Calculated properties

r²SCAN predicts that BiAsSe in Pnma has a density of states within about 0.4 eV of the Fermi level of 0.079 states/eV per atom.
SOGGA predicts that Co2PdSe4 in P1 (atomic ordering with P1 symmetry) has a density of states within about 0.4 eV of the Fermi level of 0.746 states/eV per atom.
r²SCAN predicts that Cu3AsSeS3 in Aem2 has a density of states within about 0.4 eV of the Fermi level of 0.215 states/eV per atom and an energy relative to the Cm order of 0.732 meV/atom.
Experimentally, unstrained MnN (theta-MnN, tetragonally distorted NaCl type, I4/mmm) has an ordered moment of 3.3 μB (for Mn, 300 K, neutron powder diffraction). LDA predicts that MnN in I4/mmm (ε_biax = +1% in the (100) plane) has a density of states within about 0.4 eV of the Fermi level of 0.729 states/eV per atom and a largest spin moment on one atom of 2.706 μB.
GGA-PBEsol gives Lu6O3N2 in C2/m a density of states within about 0.4 eV of the Fermi level of 0.318 states/eV per atom.
Measurements on unstrained CrPt (CuAu (L1_0) type, P4/mmm) find an ordered moment of 2.24 μB (for Cr, 298 K, neutron diffraction). GGA-PBEsol predicts that CrPt in P4/mmm (ε_[001] = -3%, uniaxial) has a density of states within about 0.4 eV of the Fermi level of 1.001 states/eV per atom, a largest spin moment on one atom of 1.803 μB, an energy relative to the unstrained cell of 14.23 meV/atom and a uniaxial stress, positive in tension of -10.36 GPa.
GGA-PBEsol gives Mn5HgS4Se2 in P3m1 (on the lattice of Cd5HgS4Se2) a density of states within about 0.4 eV of the Fermi level of 0.168 states/eV per atom, a spin polarisation near the Fermi level of -35.53 % and a largest spin moment on one atom of 4.423 μB.
HSE12 gives NbW3Se7Te in P3m1 (ε_[1-100] = +3%, uniaxial) a density of states within about 0.4 eV of the Fermi level of 0.169 states/eV per atom.